DFT results

Within DFT (PBEsol), B3AlP4 [P3m1] is found to have an atomic volume of 13.4 Å^3/atom.

Within DFT (PBEsol), rock salt LaP (uniaxial [001] strain of -0.75%) is found to have an atomic volume of 26.6 Å^3/atom. Measurements on unstrained LaP (Fm-3m) find a volume of 27.34 Å³/atom (diffraction).